NiCo2O4 [Imma] / DFT-r2SCAN / mean atomic volume 9.4 A^3/atom
Li1 Mn2 P2 [P-4m2] / DFT-r2SCAN / mean atomic volume 17.9 A^3/atom
Mn1 N2 Sr1 [I-42d] / DFT-PBEsol / mean atomic volume 13.3 A^3/atom
Ag2 C2 K1 Na1 O6 [Cm] / DFT-r2SCAN / mean atomic volume 13.6 A^3/atom
O8 S2 Tl1 V1 [C2/m] / r²SCAN+U / mean atomic volume 14.6 A^3/atom
Au1 Bi1 Ca2 [Cmcm] / DFT-r2SCAN / mean atomic volume 31.2 A^3/atom
(H3O)Cl3·H2O [Cm] / DFT-r2SCAN / mean atomic volume 14.5 A^3/atom
Cs3 O4 P1 [Cc] / DFT-PBE / mean atomic volume 23.4 A^3/atom
As2 Si1 Sr1 [I-42d] / r²SCAN+rVV10 / mean atomic volume 25.0 A^3/atom
Cr1 F4 Rb2 [P4/mmm] / DFT-HSE06 / mean atomic volume 21.9 A^3/atom
Au1 Ba1 Sb1 [P63/mmc] / DFT-r2SCAN / mean atomic volume 31.3 A^3/atom; vs experiment: volume = 30.23 Å³/atom (diffraction)
CdSeO3 [Pnma] / DFT-r2SCAN / mean atomic volume 13.6 A^3/atom; vs experiment: volume = 13.43 Å³/atom (298 K, diffraction)